In the lab, LaAgSb2 (P4/nmm) shows a = 4.391, c = 10.848 Å (tetragonal ZrCuSi2-type, powder XRD). At the HSE level, LaAgSb2 (P4/nmm) shows a lattice constant a of 4.387 Å and a lattice constant c of 11.038 Å. As measured, Dy2O3 (Ia-3) has a band gap of 5.0 eV. According to B3LYP, Dy2O3 (Ia-3) (on the r2SCAN structure) (remark: 4f levels left out) has a calculated band gap of 5.90 eV. At the DFT-LDA level, wolframite indium tantalate (P2/c) shows an isotropic shear modulus of 74.6 GPa, an isotropic Young's modulus of 198 GPa, an isotropic Poisson's ratio of 0.329, an elastic constant C11 of 272 GPa, an elastic constant C12 of 167 GPa and an elastic constant C13 of 160 GPa. In the lab, CuAlTe2 (I-42d) shows a = 5.96, c = 11.77 Å (chalcopyrite, 298 K). At the MS2 level, CuAlTe2 (I-42d) shows a lattice constant a of 5.993 Å and a lattice constant c of 11.939 Å. According to GGA-PBE, thorium oxytelluride (ThOTe) (P4/nmm) has an energy of formation of -2.61 eV/atom. According to vdW-DF2, inverse spinel NiFe2O4 (Imma) (remark: in the model cell's axes, which needn't be the real crystal's) has an elastic constant C11 of 242 GPa, an elastic constant C12 of 97.8 GPa, an elastic constant C13 of 116 GPa, an elastic constant C33 of 223 GPa, an elastic constant C44 of 67.7 GPa and an elastic constant C66 of 49.0 GPa. According to revPBE+D3, Dy3Ga5O12 (Ia-3d) has an energy of formation of -2.54 eV/atom. Experimentally, CuGaSe2 (I-42d) has a Debye temperature of 275 K (chalcopyrite). According to r2SCAN+D3, chalcopyrite copper gallium diselenide has a longitudinal speed of sound of 4.54 km/s, a transverse speed of sound of 2.40 km/s and a Debye temperature of 284 K. Experiment gives NiSO4 (Cmcm) a volume of 10.68 Å³/atom (diffraction). According to r2SCAN+D3, nickel(II) sulfate (NiSO4) (Cmcm) has a volume of 10.5 Å³/atom. Measurements on PbF2 (Fm-3m) find a static permittivity of 29.3 (cubic). According to r2SCAN+D4, PbF2 (Fm-3m) has a static permittivity of 35.1. As measured, GdPdBi (F-43m) has a band gap of 0.07 eV (polycrystal, thermal activation of resistivity above room temperature). According to r2SCAN0, GdPdBi (F-43m) has a calculated band gap of 0.97 eV. According to GGA-PBEsol, L21 Mn2VGa has an energy of formation of -0.22 eV/atom. At the HSE level, YInO3 (P63cm) (remark: of the electrons alone, at long wavelengths) shows a refractive index of 1.95 and a birefringence of 0.0268. As measured, NaCl (Fm-3m) has a shear modulus of 14.6 GPa, a Young's modulus of 40.1 GPa, a Poisson's ratio of 0.255 (rock salt, 295 K, Hill average of measured single-crystal constants, ultrasonic pulse), a C11 of 46.8 GPa (rock salt, single crystal, bending and torsion) and a C12 of 12.4 GPa (single crystal, 298 K, adiabatic). At the optB88-vdW level, rock-salt sodium chloride shows an isotropic shear modulus of 16.8 GPa, an isotropic Young's modulus of 41.9 GPa, an isotropic Poisson's ratio of 0.246, an elastic constant C11 of 60.2 GPa, an elastic constant C12 of 11.0 GPa and an elastic constant C13 of 11.0 GPa. Experimentally, KAg2SbS3 (P-1) has a volume of 24.70 Å³/atom (293 K, diffraction). According to GGA-PBEsol, KAg2SbS3 (P-1) has a volume of 23.9 Å³/atom. According to PBE+D3, NaCaB5O6(OH)6·5H2O (P-1) has an elastic constant C33 of 68.7 GPa, an elastic constant C44 of 19.7 GPa and an elastic constant C66 of 14.7 GPa. According to RPBE, chalcopyrite CuInSe2 (I-42d) has an elastic constant C33 of 63.6 GPa, an elastic constant C44 of 29.1 GPa and an elastic constant C66 of 29.0 GPa. At the revPBE+D3 level, Ba3Sr2Ti5O15 (C2/m) shows a lattice constant a of 16.795 Å, a lattice constant b of 5.603 Å, a lattice constant c of 6.863 Å and a cell angle β of 105.80 degrees. As measured, AuI (P42/ncm) has a formation enthalpy of 0.2 kcal/mol (298 K). At the rev-vdW-DF2 level, gold(I) iodide (AuI) (P42/ncm) shows an energy of formation of 0.00 eV/atom. At the SCAN level, Heusler Ru2MnSi (Fm-3m) shows an energy of formation of -0.60 eV/atom. When RbTi2(PO4)3 (R-3c) is measured, the bulk modulus is 104 GPa (R-3c, single crystal, high-pressure single-crystal XRD). At the rev-vdW-DF2 level, NZP-type RbTi2(PO4)3 shows a bulk modulus of 117 GPa. According to vdW-DF2, cadmium silicon phosphide chalcopyrite has an isotropic shear modulus of 36.7 GPa, an isotropic Young's modulus of 91.9 GPa, an isotropic Poisson's ratio of 0.253, an elastic constant C11 of 100 GPa, an elastic constant C12 of 40.9 GPa and an elastic constant C13 of 47.4 GPa. Experimentally, Cs3Bi2Br9 (P-3m1) has a volume of 38.79 Å³/atom (diffraction). According to BLYP, Cs3Bi2Br9 (P-3m1) has a volume of 46.4 Å³/atom. At the revPBE+D3 level, δ′-LiAl3 (Pm-3m) shows an isotropic shear modulus of 54.9 GPa, an isotropic Young's modulus of 133 GPa, an isotropic Poisson's ratio of 0.208, an elastic constant C11 of 155 GPa, an elastic constant C12 of 35.7 GPa and an elastic constant C13 of 35.7 GPa. In the lab, TiB2 (P6/mmm) shows a C33 of 454.5 GPa (single crystal, 300 K, rectangular parallelepiped resonance), a C44 of 250 GPa (hexagonal, single crystal, 298 K) and a C66 of 302.7 GPa (resonant ultrasound spectroscopy). According to HSE, AlB2-type titanium diboride (P6/mmm) has an elastic constant C33 of 494 GPa, an elastic constant C44 of 279 GPa and an elastic constant C66 of 318 GPa. As measured, PbWO4 (I41/a) has a refractive index of 2.3 (single crystal) and a size of the birefringence of 0.08 (stolzite, at 589 nm). According to r2SCAN with independent particles and HSE06's gap, at long wavelengths, scheelite-type PbWO4 (I41/a) (on the r2SCAN structure) has a refractive index of 2.17 and a birefringence of 0.0577. At the GGA-PBEsol level, lithiophilite (lithium manganese phosphate) shows an electronic permittivity of 3.41. Experiment gives Al2O3 (R-3c) an electronic permittivity of 3.1 (single crystal, 300 K). According to GGA-PBE, alpha-Al2O3 (R-3c) has an electronic permittivity of 3.27. According to HSE06+D3, bismuth telluroiodide (BiTeI) (P3m1) has a highest phonon at Γ with LO-TO splitting of 164 cm⁻¹. According to revPBE, α-boron suboxide has an energy of formation of -0.66 eV/atom. Experimentally, BaO (Fm-3m) has a bulk modulus of 66.2 GPa (halite, isothermal). According to PBEsol, Reuss's bound at 300 K, on the crystal relaxed again in that, rock-salt barium oxide has a bulk modulus of 73 GPa. In experiments on GdAs (Fm-3m), a = 5.86 Å. According to PBE0, GdAs (Fm-3m) has a lattice constant a of 5.892 Å.